stannite Cu2ZnSiTe4 (space group I-42m) / r²SCAN+rVV10, at 300 K with vibrations / V(300 K) from r2SCAN with phonon contributions: 26.43 Å^3/atom
Cu2MgSiSe4 (space group I-42m) / r²SCAN, at 300 K with vibrations / V(300 K) from r2SCAN with phonon contributions: 22.14 Å^3/atom [measured: Cu2MgSiSe4 (Pmn21): volume 21.98 Å³/atom (293 K, diffraction)]
Al4SiC4 (space group P63mc) / r²SCAN, at 300 K with vibrations / V(300 K) from r2SCAN with phonon contributions: 11.32 Å^3/atom [measured: volume 11.20 Å³/atom (298 K, diffraction)]
MgZn3O4 (space group Cm) / r²SCAN, at 300 K with vibrations / V(300 K) from r2SCAN with phonon contributions: 11.91 Å^3/atom